{"formula": "rhombohedral Na₂TaNbO₆", "sg": "R3", "xc": "PBEsol", "cell volume per atom [A^3/atom]": 11.9}
{"formula": "tetragonal Cs₅KTe₂H₂", "sg": "I4/mmm", "xc": "PET-OMat-S (machine-learned potential)", "cell volume per atom [A^3/atom]": 40.8}
{"formula": "VWGe2Si2", "sg": "P4/mmm", "xc": "r2SCAN", "cell volume per atom [A^3/atom]": 13.9}
{"formula": "monoclinic Al₄As₂PSb", "sg": "Pm", "xc": "LDA", "cell volume per atom [A^3/atom]": 23.1}
{"formula": "RhCo", "sg": "P-6m2", "xc": "PET-OMat-S (machine-learned potential)", "cell volume per atom [A^3/atom]": 12.7}
{"formula": "monoclinic Mo₂SSe₃", "sg": "C2/m", "xc": "SevenNet-0+D3(BJ) (machine-learned potential)", "cell volume per atom [A^3/atom]": 19.5}
{"formula": "tetragonal ZnLa₂O₄", "sg": "I4/mmm", "xc": "SevenNet-l3i5 (machine-learned potential)", "cell volume per atom [A^3/atom]": 14.1}
{"formula": "zinc blende indium arsenide", "sg": "F4̄3m", "experiment": "volume 27.79 Å³/atom (diffraction)", "xc": "PET-OMat-S (machine-learned potential)", "cell volume per atom [A^3/atom]": 29.7}